First-principles data

NaAg<sub>3</sub>HfS<sub>4</sub> (space group Ima2) | r²SCAN | average volume per atom: 24 Å³/atom
Mn<sub>4</sub>NiAl<sub>5</sub> (space group P4/mmm) | TASK | total magnetic moment per atom: 1.3 μB per atom [expt.: Ni0.2Mn0.8Al (alloy, Pm-3m): saturation moment per atom = 0.62 μB (4 K, vibrating sample magnetometry)]